compound & space group & system & theory & remark & volume per atom [Å^3/atom] & experimental value \\
\hline
chalcopyrite magnesium silicon arsenide & - & - & DFT-PBEsol & - & 23.4 & - \\
Ba$_2$C$_2$Te & C2/m, monoclinic & - & r²SCAN+D3(BJ)-ATM & - & 31.0 & - \\
2H-tungsten diselenide & P6$_3$/mmc, hexagonal & (0001)-plane biaxial strain: +3% & r²SCAN+rVV10 & - & 21.6 & unstrained WSe2 (P63/mmc): volume = 20.15 Å³/atom (diffraction) \\
AlMg$_3$Sc$_4$ & P4/mmm, tetragonal & - & DFT-PBEsol & - & 21.6 & - \\
orthorhombic tungsten phosphide & - & (001)-plane biaxial strain: +3% & DFT-PBEsol & - & 14.8 & unstrained WP (Pnma): volume = 14.39 Å³/atom (diffraction) \\
Li$_3$NbO$_4$ (lithium orthoniobate) & C2/m, monoclinic & - & DFT-HSE06 & - & 9.3 & volume = 9.39 Å³/atom (20 K, diffraction) \\
CoMn & Pmma, orthorhombic & - & PET-OMat-S (machine-learned potential) & - & 10.4 & - \\
Be$_2$Bi$_3$PSi$_2$ & C2, monoclinic & - & PET-OMat-S (machine-learned potential) & - & 24.7 & - \\
BaLaNaO$_6$W & F-43m, cubic & - & DFT-HSE06 & - & 15.6 & - \\
Ba2YZrO6 & C2/m & -1.2% biaxial strain in the (001) plane & GAM & - & 16.2 & - \\
Ge$_4$TaV$_4$W$_3$ & I4mm, tetragonal & - & DFT-PBEsol & - & 14.4 & - \\
Hf$_2$Mo & Cmcm, orthorhombic & +1% uniaxial deformation along [010] & DFT-PBEsol & - & 19.2 & - \\
Cu3PS4 & Pmn21 & -1.5% biaxial strain in the (010) plane & PET-OMAD-S (machine-learned potential) & - & 16.5 & unstrained Cu3PS4 (Pmn21): volume = 17.52 Å³/atom (diffraction) \\
Ti5In & P-62m & - & DFT-PBEsol & - & 17.3 & - \\
AlCuSe$_4$Sn & I-4, tetragonal & (001)-plane biaxial strain: -1% & DFT (LDA) & - & 23.3 & - \\
AuV & P4/mmm, tetragonal & - & r²SCAN+SOC & - & 15.1 & - \\
HP3-silicon disulfide & - & - & PET-OMat-S (machine-learned potential) & - & 23.3 & volume = 21.34 Å³/atom (diffraction) \\
HfInSc & P4/nmm, tetragonal & - & PET-OMat-S (machine-learned potential) & - & 23.8 & - \\
Pb4SnTe5 & Immm & - & GFN1-xTB (tight binding) & - & 29.0 & - \\
ZnTe (zinc telluride) & P6$_4$22, hexagonal & (11-20)-plane biaxial strain: -1.2% & DFT-r2SCAN & - & 25.5 & unstrained ZnTe (F-43m): volume = 28.08 Å³/atom (diffraction) \\
AgAlO$_4$Zn$_2$ & I-42m, tetragonal & - & DFT-r2SCAN & - & 12.1 & - \\
As$_5$In$_6$Sb & Cm, monoclinic & - & PET-MAD-S 1.6 (machine-learned potential) & - & 29.9 & - \\
chalcopyrite cadmium germanium arsenide & - & - & DFT-r2SCAN & - & 25.3 & - \\
AlMoV$_2$ & Immm, orthorhombic & - & HISS & doubtful: it relaxed to a cell whose proportions differ from the given one's by over 8% & 13.9 & - \\